DFT results

## ZrHfBr<sub>3</sub>Cl<sub>3</sub> (#157)
PBE+D3(BJ) results
a-axis lattice constant: 6.596 Å
c lattice constant: 6.070 Å

## ilmenite-type SnMgO<sub>3</sub> (#148)
GGA-PBE results
a-axis lattice constant: 5.329 Å
c lattice constant: 14.29 Å
density: 5.417 g/cm³
nearest-neighbor distance averaged over all atoms: 2.063 Å
minimum nearest-neighbour distance: 2.058 Å
lab value: a = 5.25, c = 14.09 Å (ilmenite, X-ray diffraction)

## Al<sub>2</sub>In<sub>4</sub>As<sub>3</sub>Sb<sub>3</sub> (#156), Si-for-Sb substitution (site 3 of 3), sublattice concentration 1/9
GGA-PBEsol results
a-axis lattice constant: 4.347 Å
c lattice constant: 21.32 Å
average distance from the dopant site to its 4 nearest neighbors: 2.481 Å
relative change in mean atomic volume: -1.793 %

## Hf<sub>3</sub>N<sub>2</sub> (#160)
GGA-PBE results
a-axis lattice constant: 3.194 Å
c lattice constant: 23.86 Å
density: 13.32 g/cm³
nearest-neighbor distance averaged over all atoms: 2.258 Å
minimum nearest-neighbour distance: 2.241 Å

## GaB<sub>2</sub>N<sub>3</sub> (#44), C-for-N substitution (3-fold site), sublattice concentration 1/15
r²SCAN results
a-axis lattice constant: 2.723 Å
lattice parameter b: 8.278 Å
c lattice constant: 4.004 Å
average distance from the dopant site to its 3 nearest neighbors: 1.626 Å
relative change in mean atomic volume: 0.834 %

## MoO<sub>3</sub>-II, Nb-for-Mo substitution, sublattice concentration 1/8
rev-vdW-DF2 results
a-axis lattice constant: 3.914 Å
lattice parameter b: 3.719 Å
c lattice constant: 7.254 Å
average distance from the dopant site to its 4 nearest neighbors: 1.914 Å
relative change in mean atomic volume: 0.569 %

## Pt<sub>3</sub>TiSSe<sub>7</sub> (#156)
PBE+D3(BJ) results
a-axis lattice constant: 3.698 Å
c lattice constant: 20.40 Å

## Ni<sub>2</sub>SrAs<sub>2</sub>, (101) thin film, thickness: approx. 8 Å, indexing: ordered cell
GGA-PBEsol results
a-axis lattice constant: 4.120 Å
lattice parameter b: 10.95 Å
nearest-neighbor distance averaged over all atoms: 2.432 Å
thickness d from the bottommost to the topmost atom: 6.738 Å

## SnGe (Imm2), P substituting for Ge (site 3 of 5), 1 in 15
r²SCAN results
a-axis lattice constant: 4.368 Å
lattice parameter b: 4.320 Å
c lattice constant: 30.56 Å
average distance from the dopant site to its 4 nearest neighbors: 2.563 Å
relative change in mean atomic volume: -0.099 %

## NiMnP (#189)
GGA-PBE results
a-axis lattice constant: 5.858 Å
c lattice constant: 3.459 Å

## FeNi (#12)
GGA-PBE results
a-axis lattice constant: 9.357 Å
lattice parameter b: 2.509 Å
c lattice constant: 4.378 Å
density: 8.373 g/cm³
nearest-neighbor distance averaged over all atoms: 2.502 Å
conventional unit cell angle β: 117.8 deg
lab value: FeNi (tetrataenite, P4/mmm): density = 8.28 g/cm³

## AlAg (#187)
GGA-PBE results
a-axis lattice constant: 2.978 Å
c lattice constant: 4.408 Å

## ZrW2TiSi4 (Pmm2), Bi substituting for Si (next to 6 Si, 1 Ti, 3 W and 2 Zr), 1 in 16
DFT-LDA results
a-axis lattice constant: 3.031 Å
lattice parameter b: 7.815 Å
c lattice constant: 5.259 Å
average distance from the dopant site to its 12 nearest neighbors: 2.937 Å
relative change in mean atomic volume: 2.659 %

## B2 PdAl, Mg-for-Al substitution, sublattice concentration 1/16
GGA-PBEsol results
a-axis lattice constant: 3.048 Å
average distance from the dopant site to its 8 nearest neighbors: 2.702 Å
relative change in mean atomic volume: 0.545 %

## Cu<sub>2</sub>ZnCa<sub>3</sub>O<sub>6</sub> (#10), N-for-O substitution (site 3 of 4), with 4.17% nitrogen
GGA-PBE results
a-axis lattice constant: 5.055 Å
lattice parameter b: 3.905 Å
c lattice constant: 7.522 Å
average distance from the dopant site to its 2 nearest neighbors: 1.903 Å
relative change in mean atomic volume: 0.210 %

## Zn<sub>3</sub>CdSe<sub>4</sub> (#25), Br-for-Se substitution (next to 4 Zn), in-plane biaxial strain of +1.2%, (100) orientation (pseudocubic {110}), 1-in-16 substitution
GGA-PBE results
a-axis lattice constant: 4.137 Å
lattice parameter b: 8.386 Å
c lattice constant: 5.931 Å
average distance from the dopant site to its 4 nearest neighbors: 2.791 Å
relative change in mean atomic volume: 1.494 %

## β-AlGaO<sub>3</sub>
GGA-PBE results
a-axis lattice constant: 12.28 Å
lattice parameter b: 3.026 Å
c lattice constant: 5.765 Å

## GaAl2B3N6 (P3m1), Ge substituting for B (site 2 of 3), 1 in 12
r²SCAN results
a-axis lattice constant: 2.899 Å
c lattice constant: 14.17 Å
average distance from the dopant site to its 4 nearest neighbors: 1.921 Å
relative change in mean atomic volume: 3.185 %

## GeBi2Te4 (R-3m), Sb substituting for Te (6-fold site), 1 in 16
rev-vdW-DF2 results
a-axis lattice constant: 4.342 Å
c lattice constant: 41.22 Å
average distance from the dopant site to its 6 nearest neighbors: 3.072 Å
relative change in mean atomic volume: -1.381 %

## Sc<sub>4</sub>COCl<sub>4</sub> (#10)
PBE+D3(BJ) results
a-axis lattice constant: 5.843 Å
lattice parameter b: 3.369 Å
c lattice constant: 8.790 Å
density: 3.356 g/cm³
nearest-neighbor distance averaged over all atoms: 2.383 Å
conventional unit cell angle β: 90.04 deg

## cristobalite-type GeO<sub>2</sub> (#92)
r²SCAN results
a-axis lattice constant: 4.981 Å
c lattice constant: 7.101 Å
density: 3.944 g/cm³
nearest-neighbor distance averaged over all atoms: 1.749 Å
minimum nearest-neighbour distance: 1.749 Å
lab value: a = 4.99, c = 7.06 Å (α-cristobalite type); GeO2 (phase not stated): density = 4.228 g/cm³ (given as specific gravity)

## Ni<sub>2</sub>CoSi<sub>6</sub> (#139)
GGA-PBEsol results
a-axis lattice constant: 3.785 Å
c lattice constant: 15.99 Å
density: 5.000 g/cm³
nearest-neighbor distance averaged over all atoms: 2.302 Å
minimum nearest-neighbour distance: 2.298 Å

## rock-salt InN (Fm-3m)
GGA-PBE results
a-axis lattice constant: 4.708 Å
density: 8.199 g/cm³
nearest-neighbor distance averaged over all atoms: 2.354 Å
mean bond length at the In site for 6-fold coordination: 2.354 Å
lab value: InN (hexagonal, P63mc): density = 6.88 g/cm³ (298 K)

## NbWSi4 (C2/m)
GGA-PBE results
a-axis lattice constant: 8.667 Å
lattice parameter b: 3.256 Å
c lattice constant: 6.517 Å
density: 7.577 g/cm³
nearest-neighbor distance averaged over all atoms: 2.652 Å
conventional unit cell angle β: 112.0 deg

## Co<sub>4</sub>GeSi<sub>3</sub> (#146), Ni-for-Co substitution (next to 6 Co, 1 Ge and 6 Si), sublattice concentration 1/16
GGA-PBEsol results
a-axis lattice constant: 6.258 Å
c lattice constant: 7.726 Å
average distance from the dopant site to its 13 nearest neighbors: 2.546 Å
relative change in mean atomic volume: 0.256 %

## Ti<sub>3</sub>HfSi<sub>8</sub> (#21), Ga-for-Si substitution (site 1 of 3), sublattice concentration 1/16
GGA-PBEsol results
a-axis lattice constant: 8.315 Å
lattice parameter b: 8.640 Å
c lattice constant: 4.851 Å
average distance from the dopant site to its 10 nearest neighbors: 2.711 Å
relative change in mean atomic volume: 1.057 %

## delafossite PdCoO2 (R-3m), Cu substituting for Pd, 14.3% Cu
GGA-PBEsol results
a-axis lattice constant: 2.810 Å
c lattice constant: 17.57 Å
average distance from the dopant site to its 2 nearest neighbors: 1.916 Å
relative change in mean atomic volume: -0.618 %

## WMoSe3Te (C2/m)
PBE+D3(BJ) results
a-axis lattice constant: 26.69 Å
lattice parameter b: 3.332 Å
c lattice constant: 5.764 Å
density: 8.523 g/cm³
nearest-neighbor distance averaged over all atoms: 2.562 Å
conventional unit cell angle β: 101.6 deg

## beta-FeB (#62)
GGA-PBE results
a-axis lattice constant: 5.443 Å
lattice parameter b: 2.948 Å
c lattice constant: 4.005 Å
density: 6.891 g/cm³
nearest-neighbor distance averaged over all atoms: 1.968 Å
minimum nearest-neighbour distance: 1.792 Å
lab value: a = 5.51, b = 2.95, c = 4.06 Å (powder, room-temperature XRD, on the paper's own axes), density = 6.75 g/cm³

## AgLi<sub>2</sub>F<sub>4</sub> (#15), Mg-for-Li substitution (site 1 of 2), with 12.5% magnesium
GGA-PBE results
a-axis lattice constant: 11.40 Å
lattice parameter b: 5.993 Å
c lattice constant: 5.108 Å
average distance from the dopant site to its 6 nearest neighbors: 2.004 Å
relative change in mean atomic volume: 2.292 %

## CuAgCo (#11)
GGA-PBE results
a-axis lattice constant: 4.748 Å
lattice parameter b: 2.692 Å
c lattice constant: 6.474 Å
density: 9.246 g/cm³
nearest-neighbor distance averaged over all atoms: 2.521 Å
conventional unit cell angle β: 90.30 deg

## In<sub>2</sub>Sc<sub>3</sub>N<sub>5</sub> (#71)
GGA-PBE results
a-axis lattice constant: 3.263 Å
lattice parameter b: 4.602 Å
c lattice constant: 16.18 Å
density: 5.941 g/cm³
nearest-neighbor distance averaged over all atoms: 2.270 Å
minimum nearest-neighbour distance: 2.237 Å